Computed values

compound  space group  method  lattice parameter along the a axis [Å]  cell length c [Å]  density [g/cc]  average distance from each atom to its closest neighbor [Å]  smallest first-neighbour distance of silicon [Å]  longest Si bond length in the first coordination shell [Å]  observed
CaAl2Si2  P-3m1, no. 164  GGA-PBE  4.158  7.083  2.352  2.620  2.515  2.597  a = 4.13, c = 7.145 Å (single crystal, single-crystal X-ray diffraction)